As measured, PbWO4 (scheelite, I41/a) has a density of 8.23 g/cm³ (single crystal, X-ray density, X-ray diffraction). Within r2SCAN, PbWO4 (Cmcm) is found to have a density of 9.053 g/cm³, a mean distance to the nearest neighbour of 1.995 Å, a lattice constant a of 3.878 Å, a lattice constant b of 14.81 Å, a lattice constant c of 5.813 Å and a shortest distance from W to another atom of 1.873 Å.
Cu₂CdO₄ (I4₁/amd) was studied in r2SCAN (remark: without LO-TO splitting), where its highest zone-center phonon equals 671 cm⁻¹.
Within r2SCAN, Ba₄Ge₃O₁₀ (I4/mmm) (-0.75% uniaxial strain parallel to [110]) is found to have a lowest optical phonon at the zone centre (negative if imaginary) of 65.90 cm⁻¹.
TiMoGe₂Si₂ (Amm2) was studied in r2SCAN, where its volume equals 14.5 Å³ per atom.
Ti₃Mg₂ (R3̄m) was studied in LDA (VWN), where its magnetic moment equals 0.33 μB per atom.
Within MS1, wurtzite SiGe (P63mc) is found to have a volume of 21.2 Å³ per atom.
Within PBEsol, GaVO4 (P2/c) (on the lattice of InVO4) (remark: without LO-TO splitting) is found to have a highest zone-center phonon of 719 cm⁻¹.
NaLi₂Sb (R3m) was studied in PET-OMat-S (machine-learned potential), where its lowest optical phonon at the zone centre (negative if imaginary) equals 89.27 cm⁻¹, its mean lattice thermal conductivity at 300 K equals 1.583 W/(m K), its lattice thermal conductivity across the c axis at 300 K equals 1.971 W/(m K), its lattice thermal conductivity along the c axis at 300 K equals 0.807 W/(m K) and its mean lattice thermal conductivity at 300 K with a single isotope of each element equals 1.591 W/(m K).
Nb₂PtS₄Se₂ (P3m1) was studied in GFN1-xTB (tight binding), where its density of states within about 0.2 eV of the Fermi level equals 1.037 states/eV per atom.
KLuS₂ (P3̄m1) was studied in HSE06, where its lattice constant a equals 3.938 Å, its lattice constant c equals 7.531 Å, its density equals 4.567 g/cm³, its mean distance to the nearest neighbour equals 2.842 Å and its mean distance from S to its 3 nearest neighbours equals 2.715 Å.
In₄AlAs₄Sb (R3m) (sheared by +0.75% between the [11̄00] and [112̄0] axes) was studied in HISS, where its computed smallest direct gap equals 0.907 eV, its energy relative to the unstrained cell equals 0.185 meV/atom and its shear stress equals 0.282 GPa.
Measurements on Ni2Al3 (P-3m1) find a formation enthalpy of -283 kJ/mol (δ, 298 K). Within HSE06, delta-Ni2Al3 (P-3m1) is found to have a formation energy of -0.68 eV per atom.
As measured, Xe (solid) at ambient pressure has a band gap of 9.28 eV (Wannier exciton series limit, exciton absorption spectra). Within HSE06+D3, Xe (P6₃/mmc) (external pressure of 4.5 GPa) is found to have a computed band gap of 7.73 eV.
CdHg₂ZnTe₄ (P4̄m2) was studied in B1WC, where its computed band gap equals 0.67 eV.
K₂Na₂ZrSe₄ (C2/m) was studied in r2SCAN (remark: doubtful), where its electron effective mass equals 0.68 electron masses.
CaRu₂O₆ (P3̄1m) was studied in HSE06, where its formation energy equals -1.27 eV per atom.
SrV2O6 (C2/m) (+2.4% biaxial strain in the (010) plane, other dimensions held) was studied in HSE06, where its computed band gap equals 4.23 eV.
Within vdW-DF3-opt1, Cs₂NbO₃F (I4mm) is found to have a hole mass (harmonic mean over directions) of 1.690 m_e.
Within MACE-MPA-0 (machine-learned potential), CsRbK₂CuAs₂ (R3m) is found to have a volume of 40.5 Å³ per atom.
Zr2AgSi (P4/mmm) (on the lattice of Zr2AgAl) was studied in PBEsol, where its density of states within about 0.2 eV of the Fermi level equals 0.769 states/eV per atom, its mean Fermi velocity equals 3.770 10⁵ m/s, its Drude plasma energy (mean over directions) equals 4.467 eV, its Drude plasma energy (in the basal plane) equals 5.099 eV, its resistivity times mean free path, ρλ (mean over directions) equals 11.41 10⁻¹⁶ Ω m² and its resistivity times mean free path, ρλ (in the basal plane) equals 8.808 10⁻¹⁶ Ω m².
Within PBEsol, ScRh₂In (Fm3̄m) is found to have a volume of 16.0 Å³ per atom.
In the lab, WOCl4 (I4) shows a volume of 23.94 Å³/atom (diffraction). Within LDA, WOCl4 (I4) is found to have a volume of 20.6 Å³ per atom.
Within r2SCAN, NaLiSrSiO4 (I-4) is found to have a lattice constant a of 5.348 Å, a lattice constant c of 6.671 Å, a density of 3.649 g/cm³, a mean distance to the nearest neighbour of 1.879 Å, a shortest distance from Si to its first shell of neighbours of 1.644 Å and a longest distance from Si to its first shell of neighbours of 1.644 Å.
Within PET-OMAD-S (machine-learned potential), W4Mo (Fmmm) (+2.4% uniaxial strain along [010]) is found to have an energy relative to the unstrained cell of 8.283 meV/atom and a uniaxial stress, positive in tension of 7.059 GPa.
Within PBEsol, WC-type NbN (P6̄m2) (sheared by +4.5% between the [112̄0] and [11̄00] axes) is found to have a lowest optical phonon at the zone centre (negative if imaginary) of 520.5 cm⁻¹.
Within r2SCAN, tetragonal BaNi₂As₂ is found to have a volume of 20.1 Å³ per atom.
Within r2SCAN, Pb2CaSbBr2Cl (P4/mmm) (remark: without LO-TO splitting) is found to have a highest zone-center phonon of 196 cm⁻¹.
HfS (I4₁md) ((001)-plane biaxial strain: -2%) was studied in HSE06, where its computed band gap equals 0.16 eV.
Within OFR2, HfP₂ (P4/nmm) is found to have a density of states within about 0.2 eV of the Fermi level of 0.319 states/eV per atom.
Ni₃Al₂Si (P4/mmm) was studied in r2SCAN (remark: without LO-TO splitting), where its highest zone-center phonon equals 363 cm⁻¹.
In₆Te₅S (Cm) was studied in GW (G0W0@r2SCAN), where its computed band gap equals 1.20 eV.
As measured, VRh (P4/mmm) has a volume of 13.58 Å³/atom (diffraction). Within HISS, VRh (P2/m) is found to have a volume of 13.1 Å³ per atom.